Task: estimate the PBEsol result for TbCo2Ni3 (Cmmm, #65).
Answer: longest distance from Tb to its first shell of neighbours 3.110 Å

Q: What does MEAM (force field) give for Mn2Fe3Ni7 (Fmmm, #69) (under biaxial strain of +1% in the (001) plane)?
A: The volume is 12 Å³/atom.

Task: estimate the PET-MAD-S 1.6 (machine-learned potential) result for a 2D form of GST-124 (+0.75% equibiaxial in-plane strain).
Answer: energy relative to the unstrained cell 0.689 meV/atom and mean in-plane stress, positive in tension 0.650 N/m

Task: estimate the HSE06@PBE result for K5NaSe3 (P-62m, #189).
Answer: theoretical band gap 1.9 eV

Task: estimate the PBEsol result for Ga5As3Sb2 (R3m, #160) (+3.6% biaxial strain parallel to (11-20), zero out-of-plane strain).
Answer: mean distance to the nearest neighbour 2.557 Å, shortest distance from As to its first shell of neighbours 2.509 Å and longest distance from As to its first shell of neighbours 2.592 Å

Task: estimate the PBE result for NaVO2S (P4/mmm).
Answer: volume 14 Å³/atom

In experiments on unstrained VC (Fm-3m), the volume is 9.14 Å³/atom (diffraction).
Q: What does r²SCAN give for VC (P-6m2) (-2% biaxial strain in the (0001) plane)?
A: The volume is 9 Å³/atom.

Q: What does PBEsol give for AuAg2PdIn (R3m) (-2.4% biaxial strain in the (0001) plane)?
A: The density of states within about 0.2 eV of the Fermi level is 0.309 states/eV per atom, the energy relative to the unstrained cell is 9.566 meV/atom and the mean in-plane stress, positive in tension is -4.096 GPa.

In the lab, PbS (Fm-3m) shows a band gap of 0.4 eV (bulk).
Q: What does GW (G0W0@PBE) give for galena (lead monosulfide) (Fm-3m, #225)?
A: The theoretical band gap is 0.6 eV.

Task: estimate the PET-OMat-S (machine-learned potential) result for TiTaC (P3m1, #156).
Answer: lowest optical phonon at the zone centre (negative if imaginary) 189.8 cm⁻¹

Q: What does LDA give for Cu2InAlO4 (C2/m) (remark: doubtful)?
A: The hole mass (harmonic mean over directions) is 2.901 m_e.

Task: estimate the PBE result for Sr2CaFeO4 (Pmmm, #47) (remark: doubtful: it includes the strain energy of another functional's geometry).
Answer: formation energy -2.1 eV/atom

Q: What does PBEsol give for HfTa3Cr2C6 (C2, #5) (ferromagnetic order)?
A: The formation energy is -0.4 eV/atom.

As measured, ZrO2 (monoclinic, P21/c) has a smallest direct gap of 5.3 eV (electron energy loss spectroscopy).
Task: estimate the PBE0@PBE result for cubic ZrO2 (Fm-3m).
Answer: theoretical smallest direct gap 6.344 eV

Q: What does PBEsol give for PtPdNi2Si4 (Pm, #6) (under biaxial strain of +0.8% in the (010) plane)?
A: The volume is 13 Å³/atom.

Task: estimate the MACE-MPA-0 (machine-learned potential) result for Ba2NbTaO6 (P4/mmm).
Answer: bulk modulus 161 GPa

Task: estimate the PBE result for AgCuIn4 (I422, #97).
Answer: volume 22 Å³/atom

Task: estimate the BLYP result for RuVO4 (Cmmm, #65) (remark: doubtful: it includes the strain energy of another functional's geometry).
Answer: formation energy -1.9 eV/atom

Task: estimate the PBE result for Mg3CdZn4O8 (Pm, #6).
Answer: volume 13 Å³/atom

Task: estimate the PBE result for Ta3NbC4 (Cmmm).
Answer: lattice constant a 6.341 Å, lattice constant b 8.949 Å, lattice constant c 3.169 Å, density 12.63 g/cm³, mean distance to the nearest neighbour 2.233 Å and shortest distance from C to its first shell of neighbours 2.227 Å

Task: estimate the PBE result for CoFe2Ni (Pmm2, #25).
Answer: density of states within about 0.2 eV of the Fermi level 1.043 states/eV per atom, spin polarisation near the Fermi level -68.47 %, largest spin moment on one atom 2.583 μB, Drude plasma energy (mean over directions) 5.604 eV and resistivity times mean free path, ρλ (mean over directions) 7.881 10⁻¹⁶ Ω m²

Task: estimate the PET-MAD-S 1.6 (machine-learned potential) result for Cd3S2Se (P3m1) (at 3 GPa).
Answer: volume 25 Å³/atom

Q: What does MACE-MPA-0 (machine-learned potential) give for In2Al2N3P (Pm, #6)?
A: The volume is 15 Å³/atom.

Q: What does PBE give for TaVSe5 (Pm, #6)?
A: The density is 4.300 g/cm³, the mean distance to the nearest neighbour is 2.314 Å, the lattice constant a is 7.358 Å, the lattice constant b is 3.919 Å, the lattice constant c is 9.057 Å and the β of the conventional cell is 112.1 °.